{"compound": "SnSSe", "space_group": "P3m1", "system": "sheet, 3 layers", "method": "PET-MAD-S 1.6+D3(BJ) (machine-learned potential)", "cleavage energy E_cl [J/m²]": 0.32}
{"compound": "monoclinic W3Mo5", "space_group": "C2/m, monoclinic", "system": "neutral vacant W site (next to 5 Mo and 3 W), 32-atom cell", "method": "PBE", "D(E) averaged from about 0.4 eV below to about 0.4 eV above E_F [states/eV per atom]": 0.579}
{"compound": "cubic FeNi3O4", "space_group": "Pm-3m, cubic", "method": "PBE", "remark": "not the ground state", "largest local spin magnetic moment μ_spin [μB]": 3.817, "enthalpy of mixing ΔH_mix from the Fm-3m end members FeO and NiO [meV per atom]": 5.662}
{"compound": "triclinic Tl6SeI5", "space_group": "P1, triclinic", "system": "middle pair", "method": "LDA", "remark": "doubtful: it includes the strain energy of another functional's geometry", "defect–defect interaction energy (negative if attractive) [eV]": -0.475}
{"compound": "2H delafossite copper gallium oxide", "system": "neutral vacant Ga site, 32-atom cell, from the pure elements", "method": "PBEsol", "formation energy [eV]": 6.86}
{"compound": "tetragonal WMoGeSi3", "space_group": "P4mm, tetragonal", "method": "PBEsol", "cell length a [Å]": 3.223, "c-axis lattice parameter [Å]": 7.920, "crystal density [g/cm³]": 8.812, "nearest-neighbor distance averaged over all atoms [Å]": 2.599, "minimum nearest-neighbour distance [Å]": 2.582}
{"compound": "orthorhombic zinc germanium nitride(100)", "system": "5.5 Å film", "method": "PBEsol", "calculated min. direct gap [eV]": 1.660, "measured": "ZnGeN2 (Pna21): band gap = 3.4 eV (vapor-liquid-solid grown, photoluminescence)"}
{"compound": "cubic tin(IV) sulfide", "space_group": "Fd-3m, cubic", "system": "Al replacing Sn, 12.5% Al", "method": "PBE+D3(BJ)", "remark": "doubtful", "net spin magnetic moment per cell [μB]": 0.001, "largest local spin magnetic moment μ_spin [μB]": 0.000}
{"compound": "IrRuO4", "space_group": "Cmmm", "method": "optB88-vdW", "D(E) averaged from about 0.4 eV below to about 0.4 eV above E_F [states/eV per atom]": 0.505, "enthalpy of mixing ΔH_mix from the P42/mnm end members RuO2 and IrO2 [meV per atom]": -13.76}
{"compound": "rhombohedral gallium(III) nitride", "space_group": "R-3m, rhombohedral", "method": "PBE+D3(BJ)", "remark": "doubtful: it includes the strain energy of another functional's geometry", "E_form [eV/atom]": -0.16, "measured": "GaN (P63mc): formation enthalpy = -160 kJ/mol (298 K, thermochemical tables)"}
{"compound": "palladium(111)", "system": "4.5 Å film", "method": "RPBE", "remark": "doubtful: it includes the strain energy of another functional's geometry", "specific surface energy [J/m²]": 1.06, "measured": "Pd (fcc, Fm-3m): mean surface energy = 2.1 J/m²"}
{"compound": "orthorhombic NbWMo2S8", "space_group": "Pmm2, orthorhombic", "system": "neutral Li interstitial, 24-atom cell", "method": "rev-vdW-DF2", "remark": "doubtful: the cells may differ in a second way, such as a distortion that only some of them made, so their differences needn't come from the stated change", "D(E) averaged from about 0.4 eV below to about 0.4 eV above E_F [states/eV per atom]": 0.182}
{"compound": "alpha-germanium monotelluride", "method": "PBE0@PBE", "remark": "doubtful: the k-points may have missed a band edge, or a crossing of bands", "calculated energy gap [eV]": 1.70, "measured": "band gap = 0.6 eV (distorted rock salt)"}
{"compound": "tetragonal BST50", "space_group": "P4mm, tetragonal", "system": "N replacing O (site 4 of 4), 16.7% N", "method": "WC", "net spin magnetic moment per cell [μB]": 1, "largest local spin magnetic moment μ_spin [μB]": 0.536}
{"compound": "tetragonal LaIrSi3(100)", "space_group": "I4mm, tetragonal", "system": "8.5 Å film", "method": "rVV10", "remark": "doubtful: it includes the strain energy of another functional's geometry", "specific surface energy [J/m²]": 1.30}
{"compound": "beta-GaS", "space_group": "P63/mmc", "method": "PBE+D3(BJ)", "calculated max. energy gap near E_F [eV]": 1.535, "calculated gap between the highest occupied and lowest unoccupied levels [eV]": 1.535, "measured": "band gap = 2.55 eV (derivative of transmittance and reflectance spectra)"}